According to B3LYP, CaOF [C2/m] (ε_biax = +3.6% in the (001) plane, all other strains zero) has a theoretical band gap of 5.8 eV. At the DFT (PBEsol) level, μ-phase Ta6Ni7 shows a density of states within about 0.4 eV of the Fermi level of 1.002 states/eV per atom, a shear modulus (Hill average) of 109.1 GPa, a Young's modulus (Hill average) of 283.9 GPa, an elastic constant C11 of 400.8 GPa, an elastic constant C12 of 172.4 GPa and an elastic constant C13 of 144.0 GPa. At the DFT (PBEsol) level, MnCoP [P-62m] shows a lowest optical phonon at the zone centre (negative if imaginary) of 174.3 cm⁻¹. At the PET-OMat-S (machine-learned potential) level, Lu2S3 [Pnma] (-1% strain applied along the [001] axis) shows an energy relative to the unstrained cell of 0.474 meV/atom and a uniaxial stress, positive in tension of -0.755 GPa. According to PET-OMat-S (machine-learned potential), Ti3Ag3Au [Cmmm] has a volume of 17 Å³ per atom. At the r2SCAN meta-GGA level, antifluorite K2ReCl6 [Fm-3m] (+3% uniaxial strain along [001], other dimensions held) (remark: not the ground state) shows a magnetic moment of 0.3 μB per atom. At the r2SCAN meta-GGA level, tetragonal zircon BiVO4 shows an electron effective mass of 1.31 electron masses. At the HSE06 hybrid DFT level, Sr2Pb4O4BrCl3 [P1] (biaxially strained by -3% in the (001) plane) shows a theoretical band gap of 3.1 eV. At the MS0 level, Mg6SnO8 [Fm-3m] (+1.5% biaxial strain in the (001) plane) (remark: doubtful) shows a hole mass (harmonic mean over directions) of 1.577 m_e. At the r2SCAN meta-GGA level, NbWMo [P3m1] (at 16 GPa) shows a density of states within about 0.2 eV of the Fermi level of 0.443 states/eV per atom, a mean Fermi velocity of 8.640 10⁵ m/s and an enthalpy relative to the C2/m structure of -5.79 meV/atom. According to HISS, Cu4Zn3 [Immm] has a density of states within about 0.2 eV of the Fermi level of 0.219 states/eV per atom. According to HSE06 hybrid DFT, SrCaNI [P-6m2] (P3m1 configuration, 0% heteroatomic pairs) has a theoretical band gap of 3.0 eV. At the PET-OMat-S (machine-learned potential) level, Nb5Bi [Cmmm] shows a volume of 19 Å³ per atom. According to BEEF-vdW, BiVCl6 [R-3] (+2% [0001] uniaxial strain, lateral dimensions fixed) has a largest spin moment on one atom of 1.865 μB, an energy relative to the unstrained cell of 1.322 meV/atom and a uniaxial stress, positive in tension of 0.991 GPa. At the PET-MAD-S 1.6 (machine-learned potential) level, Ag5SbSe4 [C2/m] shows a bulk modulus of 57 GPa. At the PET-OMat-S (machine-learned potential) level, Sc4CoAg3 [P4/mmm] shows an elastic constant C44 of 44.32 GPa, a Poisson's ratio (Hill average) of 0.334, a longitudinal speed of sound in a polycrystal of 4.594 km/s, a transverse speed of sound in a polycrystal of 2.293 km/s and an elastic Debye temperature of 287.0 K. At the r2SCAN+D3(BJ)+SOC level, Sr4SiGe3 [Cm] shows a density of states within about 0.2 eV of the Fermi level of 0.305 states/eV per atom. According to HSE06 hybrid DFT, LiSc2BiO6 [R3] (R3 order with 12% unlike pairs) has a volume of 12 Å³ per atom. According to r2SCAN+D3(BJ), Sn2NbSe2Te4 [P3m1] has a formation energy of -0.3 eV per atom. At the SevenNet-0 (machine-learned potential) level, CdGa3 [Cmmm] (-1% uniaxial strain along [010]) shows a volume of 20 Å³ per atom. According to PET-OMat-S (machine-learned potential), In4P2NSb [Pmm2] has a formation energy of 0.0 eV per atom. According to HSE06 hybrid DFT, Fe2AgIn3 [P4/mmm] (remark: doubtful: it relaxed to a cell whose proportions differ from the given one's by over 8%) has a formation energy of 0.2 eV per atom. At the PBEsol+SOC level, NaMoGa2F6 [Fm-3m] shows a magnetic moment of 0.3 μB per atom. According to DFT (PBEsol), rhombohedral Cr2Se3 (biaxially strained by -2% in the (0001) plane) has a magnetic moment of 1.2 μB per atom. In experiments on TiSe2 (P-3m1), the band gap is 0.08 eV (1T, normal state (1x1x1), 300 K, ARPES). According to MS2, 1T-TiSe2 [P-3m1] has a theoretical band gap of 0.0 eV. According to DFT (PBEsol), ZrTe [P-6m2] (-2.4% strain applied along the [11-20] axis) has a density of states within about 0.2 eV of the Fermi level of 0.142 states/eV per atom, an energy relative to the unstrained cell of 4.383 meV/atom and a uniaxial stress, positive in tension of -2.641 GPa. At the SCAN+rVV10 level, CsK2RhO2 [I4/mmm] shows a magnetic moment of 0.3 μB per atom. According to QSGW, GaSF [P3m1] (at p = 1 GPa) has a theoretical smallest direct gap of 6.178 eV. According to MACE-MPA-0 (machine-learned potential), VMo2O8 [P-3m1] (remark: doubtful: it relaxed to a cell whose proportions differ from the given one's by over 8%) has a bulk modulus of 21 GPa. According to r2SCAN meta-GGA, CaPdGa [P21/c] (biaxially strained by +1% in the (100) plane) has a lattice constant a of 5.867 Å, a lattice constant b of 5.855 Å, a lattice constant c of 8.010 Å, a density of 5.721 g/cm³, a mean distance to the nearest neighbour of 2.659 Å and a shortest distance from Ga to its first shell of neighbours of 2.472 Å. According to PET-OMat-S (machine-learned potential), RuCu7 [Fm-3m] has a bulk modulus of 154 GPa. According to HSE06 hybrid DFT, ZnCd5Se3Te3 [Pm] has a theoretical band gap of 1.0 eV.